Simulation summary

Crystal & Symmetry & Case & experiment & Functional & Remark & Result \\
\hline
B2 PdCu & Pm-3m & - & a = 2.99 Å (CsCl type) & DFT (PBEsol) & - & a-axis lattice constant 2.963 angstrom; D$_{calc}$ 10.85 g/cm3; ⟨d$_{NN}$⟩ 2.566 angstrom \\
La$_2$GaAlO$_6$ & P4/mmm, #123 & - & - & DFT (PBEsol) & - & a-axis lattice constant 3.821 angstrom; c-axis lattice parameter 7.644 angstrom; D$_{calc}$ 6.999 g/cm3; ⟨d$_{NN}$⟩ 2.051 angstrom; shortest La–neighbor distance in the first coordination shell 2.688 angstrom; maximum distance from La to its first-shell neighbors 2.717 angstrom \\
SiTi & I$\bar{4}$m2, #119 & - & - & DFT (PBE) & - & V/N 16 Å³ per atom \\
niobium phosphide (NbP) & I4$_1$md, #109 & - & highest zone-centre phonon = 391 cm⁻¹ (single crystal, Raman at room temperature) & DFT (PBEsol) & without LO-TO splitting & highest phonon wavenumber at q = 0 (without LO–TO splitting) 391 cm^-1 \\
W$_3$MoGeSi$_7$ & Amm2, #38 & -1.5% biaxial strain in the (010) plane & - & r2SCAN meta-GGA & - & a-axis lattice constant 3.176 angstrom; b-axis lattice constant 6.506 angstrom; c-axis lattice parameter 15.47 angstrom; D$_{calc}$ 9.526 g/cm3; ⟨d$_{NN}$⟩ 2.556 angstrom; shortest Ge–neighbor distance in the first coordination shell 2.583 angstrom \\
titanium monosulfide (TiS) & R$\bar{3}$m, #166 & - & a = 3.42, c = 26.5 Å (TiS (R9,9) type); TiS (P63/mmc): density = 4.46 g/cm³ & DFT (PBE) & - & a-axis lattice constant 3.447 angstrom; c-axis lattice parameter 26.67 angstrom; D$_{calc}$ 4.354 g/cm3; ⟨d$_{NN}$⟩ 2.435 angstrom; shortest Ti–X distance (X any atom) 2.372 angstrom \\
Si$_6$Ge$_5$Sn & Cm, #8 & - & - & DFT (PBEsol) & doubtful: it includes the strain energy of another functional's geometry & E$_f$ 0.0 eV/atom \\
HfTaSn$_2$S$_8$ & - & 2D form, -0.75% biaxial strain in its plane & - & DFT-LDA & - & E$_{vac}$ − E$_F$ 5.9 eV \\
Hf$_2$N$_2$O & I4/mmm, #139 & at 4.5 GPa & - & HSE06@PBE & - & theoretical energy gap 3.1 eV \\
PdNiCu$_2$Sn$_4$ & P$\bar{3}$m1, #164 & - & - & SevenNet-l3i5 (machine-learned potential) & without LO-TO splitting & highest phonon wavenumber at q = 0 (without LO–TO splitting) 229 cm^-1 \\
gold (Au) & - & - & shear modulus = 27 GPa (approximate value), Young's modulus = 77 GPa (298 K, commercial purity), C11 = 186 GPa (fcc, single crystal, 298 K), C12 = 157 GPa (single crystal, 298 K, adiabatic), C44 = 42 GPa (fcc), Poisson's ratio = 0.42 & PET-OMat-S (machine-learned potential) & - & Hill shear modulus 2.76 GPa; modulus of elasticity (Hill average) 8.22 GPa; elastic constant C$_{11}$ 132.7 GPa; elastic constant C$_{12}$ 130.8 GPa; elastic constant C$_{44}$ 5.35 GPa; ν$_H$ 0.490 \\
hcp rhodium & P6$_3$/mmc, #194 & at 4.5 GPa & Rh (Fm-3m) at ambient pressure: volume = 13.75 Å³/atom (diffraction) & SCAN & - & V/N 14 Å³ per atom \\
Al2LuYO6 & I-42m & - & - & AM05 & - & V/N 10 Å³ per atom \\
wurtzite InN & P63mc & -1.2% biaxial strain in the (0001) plane & unstrained InN (hexagonal, P63mc): a = 3.533, c = 5.693 Å; unstrained InN (wurtzite, P63mc): density = 6810 kg/m³ (300 K) & DFT (PBE) & - & a-axis lattice constant 3.540 angstrom; c-axis lattice parameter 5.841 angstrom; D$_{calc}$ 6.751 g/cm3; ⟨d$_{NN}$⟩ 2.171 angstrom; shortest In–neighbor distance in the first coordination shell 2.171 angstrom; maximum distance from In to its first-shell neighbors 2.187 angstrom \\
ThCr$_2$B$_6$ & Immm, #71 & - & - & DFT-LDA & doubtful: it includes the strain energy of another functional's geometry & E$_f$ -0.6 eV/atom \\
AgAu$_2$N & P4/mmm, #123 & +1% biaxial strain in the (001) plane & - & DFT (PBEsol) & doubtful & a-axis lattice constant 4.228 angstrom; ⟨d$_{NN}$⟩ 2.123 angstrom; shortest N–neighbor distance in the first coordination shell 2.114 angstrom \\